{"formula": "KAlF4", "sg": "I-4m2", "case": "Pb substituting for K, 1 in 8", "xc": "PBEsol+D3(BJ)", "total spin magnetic moment of the cell [μ_B]": 1, "maximum atom-resolved spin moment [μ_B]": 0.237}
{"formula": "chalcopyrite CdSnP2", "sg": "I-42d", "xc": "DFT-PBE", "shear modulus (VRH average) [GPa]": 28.93, "polycrystalline Young's modulus (Hill) [GPa]": 74.27, "elastic stiffness coefficient c11 [GPa]": 82.60, "elastic stiffness coefficient c12 [GPa]": 44.18, "elastic stiffness coefficient c13 [GPa]": 44.96, "elastic stiffness coefficient c33 [GPa]": 81.12}
{"formula": "MoRu3", "sg": "P63/mmc", "case": "(0001) surface, 6.5 Å film", "xc": "DFT-PBEsol", "specific surface energy [J/m²]": 2.85}
{"formula": "TiSi2", "case": "(001) film, about 7 Å thick, with Al for the outermost Si", "xc": "DFT-PBEsol", "electron work function [eV]": 4.50}
{"formula": "PbSe", "case": "(110) film, about 9 Å thick", "xc": "LAK", "IP [eV]": 4.91}
{"formula": "HZO", "sg": "Pc", "case": "point defect N_O (site 2 of 4), 6.25% N", "xc": "mBJ", "total spin magnetic moment of the cell [μ_B]": 1, "maximum atom-resolved spin moment [μ_B]": 0.551}
{"formula": "ε-InSe", "sg": "P-6m2", "case": "sheet, 1 layer", "xc": "DFT (LDA)", "electron affinity (EA) [eV]": 4.68, "observed": "InSe (layered, R3m): electron affinity 4.45 eV (few layers)"}
{"formula": "GaO3Sc", "sg": "R3c", "case": "(11-20) surface, 10.3 Å film", "xc": "PET-OMAD-S (machine-learned potential)", "specific surface energy [J/m²]": 1.33}
{"formula": "carbon", "sg": "Fd-3m", "xc": "revPBE", "speed of sound (longitudinal, polycrystalline) [km/s]": 18.01, "transverse elastic wave velocity in the polycrystal [km/s]": 12.23, "θD from elastic constants [K]": 2218, "observed": "longitudinal speed of sound 18.3 km/s (diamond), transverse speed of sound 12300 m/s (diamond), Debye temperature 1860 K (diamond, approximate value)"}
{"formula": "Cu2InO4Sc", "sg": "P-3m1", "xc": "DFT (LDA)", "E_form [eV atom⁻¹]": -2.04}
{"formula": "Al2Co2Ga", "sg": "P3m1", "case": "point defect Si_Al (6-fold site), 1 in 12", "xc": "DFT-PBEsol", "substitution energy E_sub [eV]": -0.61}
{"formula": "C2N3Nb5", "sg": "Cm", "case": "point defect Hf_Nb (site 3 of 5), 1 in 15", "xc": "DFT-PBE", "lattice parameter a [Å]": 7.761, "b-axis length [Å]": 3.009, "c-axis lattice parameter [Å]": 10.07, "average distance from the dopant site to its 6 nearest neighbors [Å]": 2.289, "ΔV/V (per-atom volumes) [%]": 0.780}
{"formula": "Ti2CrN3", "sg": "I4/mmm", "case": "(110) surface, 4.2 Å film", "xc": "DFT-PBE", "mean nearest-neighbour distance [Å]": 2.038, "vertical distance between the film's topmost and bottommost nuclei [Å]": 2.203, "shortest interatomic contact [Å]": 2.026}
{"formula": "Al3As3In2Sb2", "sg": "Cm", "case": "point defect Te_Sb (next to 1 Al and 3 In), 1 in 6", "xc": "SevenNet-0+D3(BJ) (machine-learned potential)", "substitution energy E_sub [eV]": -0.40}
{"formula": "Hf2ZrS5Se", "sg": "Cm", "xc": "PET-OMat-S+D3(BJ) (machine-learned potential)", "shear modulus (VRH average) [GPa]": 27.66, "polycrystalline Young's modulus (Hill) [GPa]": 67.51}
{"formula": "SnGe5N8", "sg": "Pm", "case": "neutral Sn interstitial, 28-atom cell", "xc": "DFT-r2SCAN", "maximum atomic displacement in the host lattice [Å]": 1.209}
{"formula": "cuprite (cuprous oxide)", "case": "point defect Cl_O, 1 in 8", "xc": "RPBE", "remark": "doubtful: it includes the strain energy of another functional's geometry", "substitution energy E_sub [eV]": 2.55}
{"formula": "zinc-blende gallium nitride", "sg": "F-43m", "case": "(110) surface, 11.3 Å film", "xc": "DFT-PBE", "specific surface energy [J/m²]": 1.71}
{"formula": "hexagonal cesium cadmium bromide", "xc": "WC", "calculated largest energy gap near the Fermi level [eV]": 2.882, "calculated gap between the highest occupied and lowest unoccupied levels [eV]": 2.882, "observed": "optical gap 4.1 eV (experimental value quoted from earlier work)"}
{"formula": "CaGa2Sb2", "sg": "R-3m", "case": "(11-20) surface, 6.5 Å film", "xc": "DFT-PBE", "mean nearest-neighbour distance [Å]": 2.703, "vertical distance between the film's topmost and bottommost nuclei [Å]": 4.645, "shortest interatomic contact [Å]": 2.519}
{"formula": "nickel", "case": "(001) surface, 5.2 Å film", "xc": "DFT-PBE", "magnetic moment [Bohr magnetons per atom]": 0.71}
{"formula": "Ba2TiO4", "sg": "I4/mmm", "case": "(001) surface, 20.2 Å film", "xc": "DFT-PBEsol", "IP [eV]": 3.27}
{"formula": "HfO6SnSr2", "sg": "I4/m", "xc": "SevenNet-0 (machine-learned potential)", "average volume per atom [A^3/atom]": 13.8}
{"formula": "hexagonal rhenium diboride", "sg": "P63/mmc", "xc": "DFT-PBEsol", "lattice parameter a [Å]": 2.895, "c-axis lattice parameter [Å]": 7.464, "observed": "a = 2.899, c = 7.493 Å (synchrotron powder XRD)"}